First-principles data

We ran DFT (PBEsol) on PbS2Zn (Cm, No. 8) and found that its cell length a is 12.89 angstrom, its unit cell dimension b is 3.748 angstrom, its cell length c is 4.022 angstrom, its mass per unit volume is 5.767 g/cc, its mean NN distance is 2.408 angstrom and its angle between the a and c axes of the conventional cell is 93.93 deg.

We ran DFT (PBE) on antimony substituting for germanium (site 2 of 4) in Ge6Ti9W (Amm2, No. 38) (1 in 12) and found that its cell length a is 5.202 angstrom, its unit cell dimension b is 12.98 angstrom, its cell length c is 7.721 angstrom, its average distance from the dopant site to its 11 nearest neighbors is 2.824 angstrom and its volumetric strain based on volume per atom is 1.449 %.

We ran DFT (LDA) on CoRe3 (P63/mmc, No. 194) and found that its cell length a is 5.328 angstrom, its cell length c is 4.278 angstrom, its mass per unit volume is 19.50 g/cc, its mean NN distance is 2.634 angstrom and its shortest interatomic distance d_min is 2.634 angstrom.

We ran DFT (PBEsol) on ordered ZnSe0.8Te0.2 (I-4m2, No. 119) and found that its cell length a is 4.052 angstrom, its cell length c is 28.51 angstrom, its mass per unit volume is 5.465 g/cc, its mean NN distance is 2.465 angstrom and its shortest interatomic distance d_min is 2.451 angstrom.

When arsenic substituting for selenium (site 3 of 3) in Mo3Se3Te5Ti (P3m1, No. 156) (1 in 9) is calculated with rev-vdW-DF2, the cell length a is 3.494 angstrom, the cell length c is 26.92 angstrom, the average distance from the dopant site to its 3 nearest neighbors is 2.547 angstrom and the volumetric strain based on volume per atom is -0.201 %.

When ordered CuIn0.5Al0.5O2 (C2/m, No. 12) is calculated with DFT (LDA), the cell length a is 11.39 angstrom, the unit cell dimension b is 3.012 angstrom, the cell length c is 5.357 angstrom, the mass per unit volume is 6.078 g/cc, the mean NN distance is 1.864 angstrom and the angle between the a and c axes of the conventional cell is 98.22 deg.

When CHfNW (P3m1, No. 156) is calculated with DFT (PBEsol), the cell length a is 2.970 angstrom and the cell length c is 5.760 angstrom.

We ran DFT (PBE) on a 2D form of BiSbSe3 and found that its cell length a is 4.124 angstrom and its z_max − z_min of the atomic positions is 6.974 angstrom.

When ordered Hf0.5Ti0.5Se2 (C2/m, No. 12) is calculated with PBE+D3(BJ), the cell length a is 24.68 angstrom, the unit cell dimension b is 3.602 angstrom, the cell length c is 6.235 angstrom, the mass per unit volume is 6.714 g/cc, the mean NN distance is 2.582 angstrom and the angle between the a and c axes of the conventional cell is 104.6 deg.

When palladium substituting for titanium in ordered Hf0.5Ti0.5O2 (Pmma, No. 51) (12.5% Pd) is calculated with DFT (PBEsol), the cell length a is 3.891 angstrom, the unit cell dimension b is 3.884 angstrom, the cell length c is 10.00 angstrom, the average distance from the dopant site to its 6 nearest neighbors is 1.999 angstrom and the volumetric strain based on volume per atom is 0.287 %.

When Mg substituting for Ga (site 2 of 4) in InGa2N3 (P3m1) (25% Mg) is calculated with DFT (PBEsol), the cell length a is 3.304 angstrom, the cell length c is 16.45 angstrom, the average distance from the dopant site to its 4 nearest neighbors is 2.072 angstrom and the volumetric strain based on volume per atom is 2.038 %.

When As11Nb16P4Se (C2, No. 5) is calculated with DFT (PBE), the cell length a is 10.91 angstrom, the unit cell dimension b is 11.68 angstrom and the cell length c is 9.734 angstrom.

Experiment gives Mg2Sr (P63/mmc) a = 6.475, c = 10.433 Å. We ran DFT (PBE) on Mg2Sr Laves phase and found that its cell length a is 6.508 angstrom, its cell length c is 10.25 angstrom, its mass per unit volume is 2.406 g/cc, its mean NN distance is 3.351 angstrom and its shortest interatomic distance d_min is 3.180 angstrom.

When MnSb2F12 (P-1) is measured, a = 5.173, b = 5.549, c = 8.882 Å (single crystal, single-crystal X-ray diffraction, on the paper's own axes). When MnSb2F12 (P-1) is calculated with r²SCAN+rVV10, the cell length a is 4.986 angstrom, the unit cell dimension b is 5.486 angstrom, the cell length c is 8.543 angstrom, the mass per unit volume is 4.395 g/cc, the mean NN distance is 1.910 angstrom and the average spacing between adjacent layers is 8.150 angstrom.

When Cl substituting for Se (site 3 of 10) in Hf2Sn2PtSe10 (P3m1) (3.33% Cl) is calculated with rev-vdW-DF2, the cell length a is 3.788 angstrom, the cell length c is 29.97 angstrom, the average distance from the dopant site to its 3 nearest neighbors is 2.807 angstrom and the volumetric strain based on volume per atom is 0.267 %.

When Cu2ZnSnS4 (I-42m) is measured, a = 5.433, c = 10.837 Å (powder X-ray diffraction). We ran DFT (r2SCAN) on Cu2ZnSnS4 (I-42m) and found that its cell length a is 5.403 angstrom and its cell length c is 10.85 angstrom.

Experiment gives SmAgCu4 (F-43m) a = 7.186 Å (AuBe5 type, powder, X-ray diffraction). When SmAgCu4 (F-43m) is calculated with DFT (PBEsol) (remark: not the ground state), the cell length a is 7.104 angstrom.

We ran DFT (r2SCAN) on MgO3Zn2 (P3m1, No. 156) and found that its cell length a is 3.225 angstrom, its cell length c is 7.865 angstrom, its mass per unit volume is 4.761 g/cc, its mean NN distance is 1.968 angstrom and its average distance d_avg from Zn to the 4 nearest atoms is 1.976 angstrom.

When nickel substituting for silicon (next to 1 Mo, 5 Si and 4 W) in ordered W0.75Mo0.25Si2 (Pmmm, No. 47) (1 in 16) is calculated with DFT (PBE), the cell length a is 3.208 angstrom, the unit cell dimension b is 6.423 angstrom, the cell length c is 7.959 angstrom, the average distance from the dopant site to its 10 nearest neighbors is 2.602 angstrom and the volumetric strain based on volume per atom is -0.160 %.

We ran DFT (PBEsol) on ordered TaW0.5Mo0.5N2 (Cm, No. 8) and found that its cell length a is 13.24 angstrom, its unit cell dimension b is 3.054 angstrom, its cell length c is 5.291 angstrom, its mass per unit volume is 11.81 g/cc, its mean NN distance is 1.959 angstrom and its angle between the a and c axes of the conventional cell is 113.5 deg.

When molybdenum substituting for niobium in ordered LiTa0.5Nb0.5O3 (R3, No. 146) (1 in 4) is calculated with DFT (PBEsol), the cell length a is 5.133 angstrom, the cell length c is 13.77 angstrom, the average distance from the dopant site to its 6 nearest neighbors is 1.957 angstrom and the volumetric strain based on volume per atom is -0.386 %.

We ran DFT (PBEsol) on Sr2HfTiO6 (P4/mmm) and found that its cell length a is 5.654 angstrom, its cell length c is 4.033 angstrom, its mass per unit volume is 6.410 g/cc, its mean NN distance is 2.141 angstrom and its average distance d_avg from Sr to the 12 nearest atoms is 2.836 angstrom.

Measurements on Au2Na (Fd-3m) find a = 7.79 Å (C15 (Cu2Mg type)). When cubic Laves phase Au2Na is calculated with DFT (PBE), the cell length a is 7.936 angstrom.

When K substituting for Rb in RbAgF3 (I4/mcm) (1 in 6) is calculated with DFT (PBEsol), the cell length a is 6.150 angstrom, the cell length c is 8.639 angstrom, the average distance from the dopant site to its 12 nearest neighbors is 3.047 angstrom and the volumetric strain based on volume per atom is -0.398 %.